First-principles data

Q: What does GGA-PBEsol give for ordered BaSi1.5Ge0.5 in C222_1?
A: The ρ_calc is 4.675 g/cm^3, the mean nearest-neighbour distance is 2.684 angstrom, the unit-cell edge length a is 6.563 angstrom, the lattice parameter b is 14.23 angstrom and the c is 6.564 angstrom.

Task: estimate the r²SCAN result for YCN in C2/m.
Answer: ρ_calc 4.487 g/cm^3, mean nearest-neighbour distance 1.698 angstrom, unit-cell edge length a 6.532 angstrom, lattice parameter b 3.755 angstrom, c 6.954 angstrom and conventional unit-cell parameter β 94.32 degrees

Q: What does r²SCAN give for HfNb2TiSi4 in R3m?
A: The ρ_calc is 6.274 g/cm^3, the mean nearest-neighbour distance is 2.570 angstrom, the unit-cell edge length a is 3.661 angstrom, the c is 35.88 angstrom and the average of the 6 shortest interatomic distances from the Nb site is 2.575 angstrom.

Task: estimate the GGA-PBEsol result for germanium (Ge) in P6_3/mmc.
Answer: ρ_calc 6.549 g/cm^3, mean nearest-neighbour distance 2.927 angstrom, unit-cell edge length a 2.927 angstrom, c 9.930 angstrom and average of the 12 shortest interatomic distances from the Ge site 2.965 angstrom
Experiment gives Ge (Fd-3m) a density of 5.33 g/cm³ (300 K).

Task: estimate the PBE+D3(BJ) result for ReHfS2Te2 in P3m1.
Answer: ρ_calc 8.417 g/cm^3, mean nearest-neighbour distance 2.575 angstrom, unit-cell edge length a 3.503 angstrom, c 12.70 angstrom and average of the 6 shortest interatomic distances from the Hf site 2.700 angstrom

Task: estimate the r²SCAN result for Au4La3 in R-3.
Answer: ρ_calc 11.10 g/cm^3, mean nearest-neighbour distance 3.031 angstrom, unit-cell edge length a 14.11 angstrom, c 6.271 angstrom and average of the 10 shortest interatomic distances from the La site 3.281 angstrom
In experiments on it, a = 14.038, c = 6.225 Å (single crystal, 295 K, single-crystal X-ray diffraction).

Task: estimate the PBE+D3(BJ) result for Hf5S6Se4 in P-3m1 (P-3m1 order with 10% unlike pairs).
Answer: ρ_calc 6.865 g/cm^3, mean nearest-neighbour distance 2.592 angstrom, unit-cell edge length a 3.650 angstrom and c 29.37 angstrom

Task: estimate the GGA-PBEsol result for ordered In0.4Ga0.6Sb in R3m.
Answer: ρ_calc 5.612 g/cm^3, mean nearest-neighbour distance 2.692 angstrom, unit-cell edge length a 4.439 angstrom, c 54.48 angstrom and average of the 4 shortest interatomic distances from the Sb site 2.722 angstrom